Q: What does DFT-PBEsol give for AuCu₃Sn₄ (P2/m)?
A: The mean atomic volume is 19.4 A^3/atom.

Task: estimate the DFT-PBE result for CsCl-type SiRu (Pm-3m).
Answer: bulk elastic modulus 253 GPa

Task: estimate the DFT-PBE result for Ta₂W₂MoN₅ (P3m1) (+0.8% (0001) biaxial strain) (remark: doubtful: the k-mesh, or the interpolation on it, may be too coarse).
Answer: density of states within about 0.2 eV of the Fermi energy 0.399 states/eV per atom

Task: estimate the DFT-PBE result for Ge₄SSe₃ (Cm) (remark: doubtful: it includes the strain energy of another functional's geometry).
Answer: energy relative to the Pm ordering -0.793 meV per atom

Task: estimate the PBE+D3(BJ) result for Al₄PAs₃ (Pm).
Answer: theoretical lowest direct bandgap 1.748 eV

Q: What does PET-MAD-S 1.6 (machine-learned potential) give for ZrSiCSn (P3m1)?
A: The ΔHf is 0.55 eV per atom.

Task: estimate the vdW-DF-cx result for a free-standing 2D crystal of Sn₄S₅Te₂Se.
Answer: theoretical Eg 0.00 eV

Q: What does MACE-MPA-0 (machine-learned potential) give for K₂TaVO₆ (P4/mmm) (using the K₂TaNbO₆ cell parameters)?
A: The lowest optical phonon frequency at Γ (imaginary shown as negative) is -487.8 cm^-1.

Experiment gives unstrained Li3PO4 (Pnma) an optical gap of 8.16 eV (single crystal, 293 K, optical absorption edge at K = 100 cm-1).
Task: estimate the HSE06@PBE result for β-lithium phosphate (-1.5% (100) biaxial strain).
Answer: theoretical Eg 7.80 eV

Task: estimate the DFT-PBE result for Fe₂Co₂N (P4/mmm).
Answer: cell length a 3.786 angstrom, unit cell dimension c 3.684 angstrom, crystallographic density Dx 7.657 g/cm^3, ⟨dNN⟩ 2.022 angstrom, minimum first-shell distance around N 1.842 angstrom and longest center-to-vertex distance in the N coordination polyhedron 1.893 angstrom

In the lab, MgO (Fm-3m) shows a bulk modulus of 167 GPa (300 K).
Task: estimate the DFT-PBE result for magnesium oxide.
Answer: bulk elastic modulus 145 GPa

Experimentally, unstrained NbN (P63/mmc) has a volume of 10.55 Å³/atom (diffraction).
Q: What does DFT-PBEsol give for delta′-NbN (P63/mmc) (-0.5% biaxial strain in the (0001) plane)?
A: The mean atomic volume is 10.3 A^3/atom.

Q: What does DFT-PBE give for In₂GaAl₃N₆ (P31m) (uniaxially strained by +2.4% along [0001], zero transverse strain)?
A: The ⟨dNN⟩ is 1.971 angstrom, the minimum first-shell distance around N is 1.913 angstrom and the longest center-to-vertex distance in the N coordination polyhedron is 2.222 angstrom.

Task: estimate the DFT-PBEsol result for FeCoGeSi (P21) (remark: doubtful).
Answer: density of states within about 0.2 eV of the Fermi energy 0.361 states/eV per atom and spin polarization P close to the Fermi level -51.11 %

Q: What does PET-MAD-S 1.6 (machine-learned potential) give for Cd₂SSe (Pmc2₁) (Pmc21-ordered, unlike-pair fraction 25%)?
A: The mean atomic volume is 27.0 A^3/atom.

Q: What does PET-OMat-S+D3(BJ) (machine-learned potential) give for Sc2Al3B3N8 (Pm)?
A: The mean atomic volume is 9.4 A^3/atom.